Rh4Ni3 [Cm] by optB88-vdW -> computed electronic band gap 0.00 eV
Ni<sub>8</sub>IrTa<sub>2</sub> [C2/m] by DFT-PBEsol -> computed electronic band gap 0.00 eV
In<sub>3</sub>S<sub>4</sub> [Cmmm] by PET-MAD-S 1.6 (machine-learned potential) -> lowest optical-branch frequency at the BZ center (negative for an imaginary mode) 45.95 cm^-1
BeCu2GeS4 [I-4], -1.5% biaxial strain in the (001) plane, other dimensions held by DFT-HSE06 -> computed electronic band gap 2.50 eV
Ga<sub>3</sub>In<sub>4</sub>P<sub>6</sub>Sb [R3m] by DFT-r2SCAN -> elastic stiffness c44 33.91 GPa, polycrystalline Poisson's ratio ν (Hill average) 0.269, H<sub>V</sub> (empirical estimate) 5.675 GPa, longitudinal sound velocity v<sub>l</sub> (polycrystalline) 5.030 km/s, isotropic aggregate V<sub>S</sub> 2.826 km/s, Debye characteristic temperature from elastic data 321.9 K
fcc Ar [Fm-3m] by HSE06+BSE -> median photon energy of the optical transitions 12.09 eV
Co<sub>3</sub>P<sub>2</sub>O<sub>8</sub> [P-1] by MACE-MPA-0 (machine-learned potential) -> B<sub>0</sub> 70 GPa [experiment: Co3P2O8 (farringtonite-type monoclinic, P21/c): bulk modulus = 75 GPa (300 K, high-pressure powder XRD)]
AlAgMgSe<sub>3</sub> [Cm], Cm order with 57% unlike pairs by BEEF-vdW (remark: doubtful: it includes the strain energy of another functional's geometry) -> formation energy from the elements -0.75 eV/atom
orthorhombic CuSrO<sub>2</sub> by DFT-PBEsol (remark: doubtful) -> formation energy from the elements -1.67 eV/atom
Cu<sub>2</sub>Y<sub>2</sub>S [P-6m2] by PET-OMat-S (machine-learned potential) -> formation energy from the elements -0.87 eV/atom
W<sub>2</sub>B [I4/mcm] by r2SCAN+SOC -> near-Fermi-level density of states (DOS, window half-width ≈ 0.2 eV) 0.519 states/eV per atom
C<sub>22</sub>H<sub>18</sub>N<sub>4</sub>O<sub>6</sub>S<sub>2</sub> [P2<sub>1</sub>/c], +1.5% uniaxial strain along [100], other dimensions held by MACE-MPA-0+D3(BJ) (machine-learned potential) -> energy relative to the unstrained structure 0.359 meV atom⁻¹, uniaxial stress (tension positive) 0.683 GPa